Formula & Symmetry & Method & Result & experiment \\
\hline
CdI2-type FeCl2 & - & r2SCAN & density of states within about 0.4 eV of the Fermi energy 0.654 states/eV per atom; maximum site-projected spin moment 3.522 μB & FeCl2 (hexagonal, R-3m): ordered moment = 4.4 μB (for Fe, neutron diffraction) \\
Fe3TlTe3 & P6_3/m & PBE & atomic volume 24 Å³ per atom & volume = 22.84 Å³/atom (diffraction) \\